Formula & Symmetry & System & Method & Atomic volume [Å³/atom] & experimental value \\
\hline
Cd2HgZn3S6 & P3m1 & - & MACE-MPA-0+D3(BJ) (machine-learned potential) & 22 & - \\
cubic silver tantalate & - & - & DFT (PBE) & 13 & AgTaO3 (R3c): volume 12.10 Å³/atom (diffraction) \\
PbSnSeTe & P4/mmm & - & DFT (PBE) & 32 & - \\
MnFe2Ni3 & P2/m & -0.75% biaxial strain parallel to (001) & SevenNet-l3i5 (machine-learned potential) & 11 & - \\
TiSiC2 & P3m1 & under uniaxial strain of -2.4% in the [11-20] direction & DFT (PBEsol) & 11 & - \\
MoSb2 & Pnnm & - & DFT (PBE) & 24 & - \\
ordered Ge0.25Sn0.75 & P-4m2 & - & DFT (PBE) & 33 & - \\
AlB2-type zirconium diboride & - & - & rev-vdW-DF2 & 10 & volume 10.18 Å³/atom (diffraction) \\
CuAu-ordered Ga2SbAs & P-4m2 & - & PET-OMat-S (machine-learned potential) & 27 & - \\
TiAg3 & Pm-3m & - & SevenNet-0 (machine-learned potential) & 18 & - \\
ordered Mg0.5Zn0.5O & P-4m2 & - & rigid-ion Morse (force field) & 12 & - \\
WMoSeTe3 & P3m1 & - & rev-vdW-DF2 & 24 & - \\
rock salt yttrium nitride & Fm-3m & - & MACE-MPA-0 (machine-learned potential) & 15 & volume 14.50 Å³/atom (diffraction) \\
fluorite hafnium dihydride & Fm-3m & - & PET-OMat-S (machine-learned potential) & 9 & HfH2 (I4/mmm): volume 8.79 Å³/atom (diffraction) \\
GaAl2BN4 & I-42m & - & PET-OMat-S (machine-learned potential) & 10 & - \\
ordered Si0.5Ge0.5 & P63/mmc & - & DFT (PBEsol) & 18 & - \\
Ge11Si & P3m1 & - & DFT (PBE) & 24 & - \\
h-magnesium oxide & P63/mmc & 4 GPa & SevenNet-0 (machine-learned potential) & 11 & MgO (Fm-3m) at ambient pressure: volume 9.44 Å³/atom (diffraction) \\
Ca2TiSiO6 & Fm-3m & - & DFT (PBEsol) & 10 & volume 10.17 Å³/atom (diffraction) \\
Ga2AlP3 & P3m1 & -1% biaxial strain parallel to (0001) & r2SCAN meta-GGA & 20 & - \\
ordered SnS0.75Se0.25 & R-3m & - & DFT (PBEsol) & 24 & - \\
ordered Sc0.5Ga0.5N & P3m1 & - & r2SCAN+rVV10 & 13 & - \\
AlB2As3 & Fmm2 & - & DFT-LDA & 20 & - \\
ordered Hf1.5Zr1.5AlN & Amm2 & - & PET-OMat-S (machine-learned potential) & 17 & - \\